RbZnSbI6 (space group P312) was studied in GGA-PBEsol (remark: without LO-TO splitting), where its highest Γ-point phonon frequency equals 159 cm⁻¹. TiSi3C4 (space group Pmm2) was studied in r2SCAN+D3(BJ)-ATM, where its volume equals 10.9 Å³/atom. Mg5CdS3Se3 (space group Pmm2) was studied in vdW-DF2, where its calculated band gap E_g equals 0.78 eV. LaNaOTe (space group P4/nmm) was studied in SevenNet-l3i5 (machine-learned potential), where its volume equals 24.2 Å³/atom. TiCu2Ga (space group P4/mmm) was studied in HSE, where its calculated band gap E_g equals 0.00 eV. Within LDA, In3GaS2Se4 (space group P1) (remark: doubtful: it includes the strain energy of another functional's geometry) is found to have a ΔE_mix vs. Imm2 Ga2SSe2 and Imm2 In2SSe2 of 2.016 meV/atom. Within r²SCAN, Li6PO5I (space group F-43m) is found to have a directionally averaged lattice thermal conductivity κ_L at room temperature of 4.653 W/(m·K) and a directionally averaged lattice thermal conductivity at room temperature without isotope scattering of 4.675 W/(m·K). Within PET-OMAD-S (machine-learned potential), Ti2Ta5Mo (space group I4/mmm) is found to have a bulk modulus K of 163 GPa. ScVO2Br2 (space group Pmm2) was studied in rVV10, where its volume equals 19.3 Å³/atom. Within optB88-vdW, ZrNbRe2 (space group P4/mmm) is found to have a DOS within ~0.2 eV of E_F of 0.618 states/eV per atom and a Fermi-surface average of v_F of 5.299 10⁵ m/s. Within r2SCAN+D3(BJ), TaWMo2S8 (space group P3m1) (ε_biax = +0.5% in the (0001) plane) is found to have a unit-cell parameter a of 3.224 Å, a unit cell dimension c of 24.57 Å, a ρ_calc of 6.104 g/cm^3, an average distance from each atom to its closest neighbor of 2.421 Å, a shortest S nearest-neighbour distance of 2.413 Å and a largest S–ligand distance in the first coordination shell of 2.443 Å. AgScI4 (space group I-4) (at 3 GPa) was studied in GGA-PBEsol, where its calculated band gap E_g equals 2.10 eV. Rn (space group P6_3/mmc) (at a pressure of 3 GPa) was studied in r2SCAN+D3(BJ), where its lowest q = 0 optical phonon frequency ν_opt (minus sign if imaginary) equals 30.51 cm⁻¹. In5PSb4 (space group R3m) (+3% (0001) biaxial strain, out-of-plane dimension fixed) was studied in GGA-PBEsol (remark: without LO-TO splitting), where its highest Γ-point phonon frequency equals 276 cm⁻¹. Within GGA-PBEsol, Hf7ZrAl4 (space group Cm) is found to have a heat of formation of -0.21 eV/atom. Bi2Sb2SSeTe4 (space group Cm) (ε_[001] = +1%, uniaxial) was studied in HSE06+D3(BJ), where its calculated minimum direct band gap equals 0.773 eV. HgTlAs3O6 (space group R3) was studied in HSE (remark: without LO-TO splitting), where its highest Γ-point phonon frequency equals 845 cm⁻¹. Within HSE, CrAlSe3 (space group Cmc21) is found to have a calculated band gap E_g of 1.24 eV. Within GGA-PBEsol, Ge4Sn (space group R3m) is found to have a lowest q = 0 optical phonon frequency ν_opt (minus sign if imaginary) of 35.64 cm⁻¹. Within PET-OMAD-S (machine-learned potential), GeSiC2 (space group P-4m2) (at 2 GPa) is found to have a volume of 11.0 Å³/atom. ScPt2Zn (space group I4/mmm) was studied in rev-vdW-DF2, where its heat of formation equals -0.98 eV/atom. BaSi2 (space group P6/mmm) (ε_biax = -3% in the (11-20) plane) was studied in GGA-PBEsol, where its volume equals 23.4 Å³/atom. In the lab, unstrained BaSi2 (P6/mmm) shows a volume of 26.87 Å³/atom (diffraction). Au5Ge (space group C2/m) was studied in PET-OMat-S (machine-learned potential) (remark: without LO-TO splitting), where its highest Γ-point phonon frequency equals 123 cm⁻¹. AgHgPO4 (space group Pc) was studied in r²SCAN (remark: doubtful: two programs disagree under PBEsol), where its unit-cell parameter a equals 5.514 Å.